compound & symmetry & system & theory & remark & formation energy from the elements [eV per atom] & measured \\
\hline
Nb$_2$MoS$_5$Se & - & isolated sheet & PBE & - & -0.96 & - \\
CrPdOSe & Cm & - & LDA & - & -0.76 & - \\
Fe3CoPt3 & Cm & - & PBEsol & - & -0.10 & - \\
cubic Mn$_3$GaN & Pm$\bar{3}$m & - & SevenNet-l3i5 (machine-learned potential) & - & -0.36 & - \\
Sc5Ni2In4 & Pbam & - & PBE & - & -0.53 & - \\
orthorhombic HfTi$_2$ZrO$_8$ & Pmm2 & - & PW91 & doubtful: it includes the strain energy of another functional's geometry & -3.28 & - \\
trigonal GaAl$_2$SbAs$_2$ & P3m1 & - & PET-OMAD-S (machine-learned potential) & - & -0.26 & - \\
orthorhombic Fe$_2$Ni & Cmmm & - & PBE & - & 0.01 & - \\
WReSTe3 & P3m1 & - & PET-OMAD-S (machine-learned potential) & doubtful: it includes the strain energy of another functional's geometry & 0.00 & - \\
hexagonal MoNbN$_2$ & P$\bar{6}$m2 & - & PBE & - & -0.61 & - \\
cubic K$_2$TaCl$_6$ & Fm$\bar{3}$m & - & LDA & - & -1.80 & formation enthalpy -1684 kJ/mol (powder, 298.15 K, National Bureau of Standards evaluation of thermochemical measurements) \\
rhombohedral ZnZrO$_3$ & R3c & - & PBE & - & -2.56 & - \\
orthorhombic Si$_2$CGe & Pmn2$_1$ & - & MACE-MPA-0 (machine-learned potential) & doubtful: it relaxed to a cell whose proportions differ from the given one's by over 8% & 0.17 & - \\
Cd3GaC & Pm-3m & - & PET-OMat-S (machine-learned potential) & - & 0.71 & - \\
monoclinic Zr$_3$Si$_3$N$_8$ & C2 & - & revPBE & doubtful: it includes the strain energy of another functional's geometry & -0.94 & - \\
cubic Ga$_4$AsP$_3$ & P$\bar{4}$3m & - & SevenNet-0 (machine-learned potential) & - & -0.41 & - \\
triclinic Ni$_2$CrGa$_3$O$_8$ & P1 & - & PBE+U & - & -1.96 & - \\
trigonal Sn$_2$Cd$_4$Se$_3$Te$_3$ & P3m1 & - & PET-OMAD-S (machine-learned potential) & - & -0.31 & - \\
cubic AgGaC & F$\bar{4}$3m & - & BLYP & - & 1.12 & - \\
monoclinic In$_5$GaPAs$_5$ & Cm & - & PBEsol & - & -0.20 & - \\
SrLaCuO4 & Cmcm & - & rSCAN & doubtful: it includes the strain energy of another functional's geometry & -2.52 & - \\
orthorhombic SnSiO$_4$ & Ima2 & - & revTPSS & doubtful: it includes the strain energy of another functional's geometry & -2.03 & - \\
monoclinic In$_4$B$_2$P$_5$As & Pm & - & PET-OMAD-S (machine-learned potential) & - & -0.01 & - \\
CdHgNi4O8 & I-4m2 & - & PBE & - & -0.73 & - \\
SnGeS2 & P1 & - & PBEsol & doubtful: it includes the strain energy of another functional's geometry & -0.40 & - \\
trigonal Ni$_2$In$_3$ & P$\bar{3}$m1 & - & PET-OMat-S (machine-learned potential) & - & -0.17 & formation enthalpy -104 kJ/mol (at 298 K) \\
YNbO4 & P-4m2 & - & PBE & - & -2.91 & - \\
TiNbN2 & P4/mmm & - & RPBE & - & -1.39 & - \\
Al2InGaO6 & P-6m2 & - & SevenNet-0 (machine-learned potential) & - & -2.05 & - \\
orthorhombic Ga$_6$PAs$_3$Sb$_2$ & Pmm2 & - & PBEsol+D3 & - & -0.24 & - \\
monoclinic AlBNSb & Cm & - & PET-OMat-S (machine-learned potential) & doubtful: it includes the strain energy of another functional's geometry & -0.13 & - \\
orthorhombic Sn$_2$Si$_5$Ge$_7$ & Imm2 & 43% unlike-species pairs, Imm2 ordering & LDA & doubtful: it includes the strain energy of another functional's geometry & 0.05 & - \\